Calculated properties

Compound  Symmetry  Method  Remark  top zone-centre optical mode [cm⁻¹]  lab value
Ba3Dy4O9  R32  r2SCAN  has imaginary modes; without LO-TO splitting  672  -
α-GdKO8W2  -  r2SCAN  without LO-TO splitting  924  -
Ba3O5Sn  I4/mcm  r2SCAN  has imaginary modes; without LO-TO splitting  700  -
rock salt FK  -  r2SCAN  without LO-TO splitting  193  highest zone-centre phonon 185.8 cm⁻¹